First-principles data

Pd<sub>6</sub>FeAl<sub>2</sub> (space group Fmmm) | r²SCAN | formation energy: -0.58 eV/atom
TiWSe<sub>4</sub> (space group P2/m) | r2SCAN+rVV10 | formation energy: -0.80 eV/atom
SrO (strontium oxide) (space group P6<sub>3</sub>/mmc) | N12 | formation energy: -2.56 eV/atom; vs lab value: SrO (NaCl type, Fm-3m): formation enthalpy -592 kJ/mol (298 K)
Be<sub>2</sub>Si<sub>2</sub>P<sub>3</sub>As (space group C2) | r²SCAN | formation energy: -0.41 eV/atom
TiNb<sub>2</sub>Ru<sub>4</sub>Al (space group R3m), R3m configuration, 25% heteroatomic pairs | SevenNet-l3i5 (machine-learned potential) | formation energy: -0.56 eV/atom
Hf3TaS5Te3 (space group P3m1) | r2SCAN+rVV10 | formation energy: -1.35 eV/atom
LaIrGe<sub>2</sub> (space group Cmcm) | GGA-PBEsol | formation energy: -0.84 eV/atom
C<sub>8</sub>H<sub>9</sub>BrN<sub>2</sub>O<sub>3</sub> (space group P-1) | r2SCAN+D3(BJ) | formation energy: -0.38 eV/atom
CsRbPtCl4Br2 (space group I-4m2) | r²SCAN | formation energy: -1.45 eV/atom
CrCoFe<sub>6</sub>Pt<sub>2</sub>Ni<sub>6</sub> (space group Cm) | r²SCAN (remark: doubtful) | formation energy: -0.01 eV/atom
CaNi<sub>2</sub>AlSi (space group I-4m2) | r²SCAN | formation energy: -0.47 eV/atom
V3Hf3GeSi2 (space group P-62m) | optB86b-vdW (remark: doubtful: it includes the strain energy of another functional's geometry) | formation energy: -0.24 eV/atom
ScCu2Zn (space group Fm-3m) | r²SCAN | formation energy: -0.27 eV/atom
MnPt<sub>3</sub>Ni<sub>4</sub> (space group P4/mmm) | r²SCAN (remark: not the ground state; doubtful) | formation energy: -0.16 eV/atom
CaMgCu<sub>2</sub>P<sub>2</sub> (space group P-3m1) | GGA-PBEsol | formation energy: -0.68 eV/atom
CoRu<sub>2</sub>Au (space group P4/mmm) | r2SCAN+rVV10 (remark: doubtful) | formation energy: 0.35 eV/atom
La2RhCd4Ge2 (space group I4/mmm) | BEEF-vdW (remark: doubtful: it includes the strain energy of another functional's geometry) | formation energy: -0.40 eV/atom
Na6Fe2O5 (space group Cm) | GGA-PBEsol | formation energy: -1.27 eV/atom
TeAsI (space group P3m1) | vdW-DF3-opt1 | formation energy: -0.29 eV/atom
Cu3BrI2 (space group Imm2) | r²SCAN | formation energy: -0.36 eV/atom
CsRb<sub>3</sub>Na<sub>2</sub>Li<sub>2</sub>Te<sub>4</sub> (space group Fmm2) | HSE | formation energy: -1.14 eV/atom
Ti<sub>6</sub>W<sub>5</sub>Co (space group Immm) | r²SCAN | formation energy: 0.05 eV/atom
Y<sub>3</sub>Ni<sub>4</sub>Sn<sub>4</sub> (space group Immm) | HSE | formation energy: -0.63 eV/atom
C<sub>3</sub>H<sub>7</sub>AsO<sub>2</sub> (space group P-1) | rVV10 | formation energy: -0.35 eV/atom
BaSeBr (space group Immm) | PET-MAD-S 1.6 (machine-learned potential) | formation energy: -2.16 eV/atom
SiSe<sub>2</sub> (silicon diselenide) (space group C222<sub>1</sub>) | PBEsol+D3(BJ) | formation energy: -0.22 eV/atom; vs lab value: SiSe2 (Ibam): formation enthalpy -180 kJ/mol (298 K, thermochemical tables)
Ni<sub>2</sub>Se<sub>3</sub> (space group Cmcm) | r²SCAN (remark: doubtful: it includes the strain energy of another functional's geometry) | formation energy: -0.27 eV/atom
BeHg2Te3 (space group Cmc21) | PET-OMAD-S+D3(BJ) (machine-learned potential) | formation energy: -0.13 eV/atom
Ga<sub>7</sub>P<sub>3</sub>As<sub>4</sub> (space group R3m) | GGA-PBEsol | formation energy: -0.35 eV/atom
Nb<sub>2</sub>Co<sub>3</sub>Al<sub>3</sub> (space group P4mm) | HSE (remark: doubtful: it includes the strain energy of another functional's geometry) | formation energy: -0.05 eV/atom
NiAu5Ag2 (space group I4/mmm) | GGA-PBEsol | formation energy: 0.00 eV/atom
V<sub>2</sub>RhPt (space group Cmmm) | HSE (remark: doubtful: it includes the strain energy of another functional's geometry) | formation energy: -0.58 eV/atom